crystal	space group	system	theory	cell volume per atom [Å^3/atom]	expt.
Ag5CuSn2	Pmm2	-	PBE	18.6	-
PbS2 (lead(IV) sulfide)	I4/mcm	(100)-plane biaxial strain: -1%	SCAN	23.3	-
inverse perovskite La3InN	-	(001)-plane biaxial strain: +1.2%	PBEsol	26.4	unstrained La3InN (Pm-3m): volume 26.96 Å³/atom (diffraction)
BaAu5	P6/mmm	-	rSCAN	22.4	volume 21.23 Å³/atom (diffraction)
MoTi2Al	Fm-3m	-	r2SCAN+rVV10	15.8	-
NaLiV2Se4	P2/m	-0.75% uniaxial deformation along [001]	MACE-MPA-0 (machine-learned potential)	20.4	-
anti-CdI2-type dititanium oxide	-	(0001)-plane biaxial strain: +0.5%	PET-MAD-S 1.6 (machine-learned potential)	12.2	-
Pt2Mo-type VNi2	Immm	-	PBEsol	11.0	volume 11.57 Å³/atom (diffraction)
Ti3SiO8	Cmmm	-	PBE	10.0	-
Eu3Sm2Sn3	P6_3/mcm	-	PBE+U	34.0	-
α-titanium nitride bromide	-	(001)-plane biaxial strain: -1.5%	PET-OMAD-S+D3(BJ) (machine-learned potential)	16.7	unstrained TiNBr (Pmmn): volume 18.26 Å³/atom (diffraction)
WTiSi2	Pmc2_1	+0.75% uniaxial deformation along [010]	r2SCAN	14.3	-
orthorhombic strontium zirconate	Pnma	-	PBE	14.2	volume 13.79 Å³/atom (diffraction)
Ti2SiGeO8	Imm2	-	PBEsol	9.5	-
ReMoO6	P4mm	-	SevenNet-l3i5 (machine-learned potential)	14.0	-
CrMnB8	C2/m	-1.2% uniaxial strain along [100]	PBE	7.3	-
Cd4Se3Te	P3m1	-	bond-order (force field)	29.0	-
PtPdTe2S2	P2/m	-	r2SCAN	22.6	-
Ta3AlC2 MAX phase	-	(0001)-plane biaxial strain: -1.5%	PBE	13.1	unstrained Ta3AlC2 (P63/mmc): volume 13.32 Å³/atom (293 K, diffraction)
HfV2TaN4	P3m1	-	PBE	10.0	-
TaW	Cmmm	-	PW91	17.0	-
Pb3C2Ge	I-4m2	-	PBE	23.7	-
ScBiMn2O6	R3	+3.6% uniaxial strain along [0001]	MACE-MPA-0 (machine-learned potential)	12.5	-
Al6P5As	Cm	-	PBE	21.9	-